Crystal, Symmetry, Case, Functional, Result, expt.
BaNiPb2, Cmcm, -, GGA-PBEsol, ΔEf -0.3 eV/atom, -
tetragonal ScTiNi₂, P4/mmm, -, GGA-PBEsol, volumetric mass density 6.116 g/cm³; mean NN distance 2.589 angstrom; a 3.021 angstrom; cell length c 6.254 angstrom; average distance from the Ni site to its 13 nearest neighbors 2.769 angstrom, -
tetragonal N, P4₂/mnm, -, evGW@r2SCAN, theoretical energy gap 14.7 eV, "N2 (Pa-3): optical gap = 8.5 eV (film, 6 K, VUV absorption)"
tetragonal Ir₂AgZn₅, I4/mmm, uniaxial strain ε = +0.5% along [100], r²SCAN, cell length c 7.379 angstrom; volumetric mass density 12.08 g/cm³; mean NN distance 2.687 angstrom; shortest Ir–neighbor distance in the first coordination shell 2.687 angstrom; distance from iridium to the furthest atom in its first coordination sphere 2.769 angstrom; mean transverse normal strain -0.170 %, -
C6H4INO, P21, -, rVV10, cell volume per atom 12 Å³/atom, -
tetragonal LuCuNiGe₂, I4̄m2, -, GGA-PBEsol, cell volume per atom 16 Å³/atom, -
rhombohedral Sr₂HfPbO₆, R3, -, DFT-LDA, theoretical energy gap 2.7 eV, -
α-CO, -, under 1.5 GPa, rev-vdW-DF2, cell volume per atom 17 Å³/atom, -
trigonal MnBeSeTe, P3m1, -, MACE-MPA-0 (machine-learned potential), C44 11.30 GPa; polycrystalline Poisson's ratio ν (Hill average) 0.339; polycrystalline longitudinal sound velocity 3.797 km s⁻¹; polycrystalline shear wave velocity 1.873 km s⁻¹; elastic-constant Debye temperature TD 216.8 K, -
SnPt3S4Se4, P3m1, at 0.5 GPa, HSE06+D3(BJ), theoretical smallest valence-to-conduction band gap at the same k-point 1.262 eV, -
Cs2PoI6, Fm-3m, +1.5% biaxial strain in the (110) plane, r²SCAN, volumetric mass density 4.651 g/cm³; mean NN distance 3.279 angstrom; shortest I–neighbor distance in the first coordination shell 3.013 angstrom; distance from iodine to the furthest atom in its first coordination sphere 3.017 angstrom; εzz (z normal to the (110) plane) -0.860 %, -
Np2Rh2Al, P4/mbm, -, HSE, total magnetic moment per atom 1.5 μB per atom, -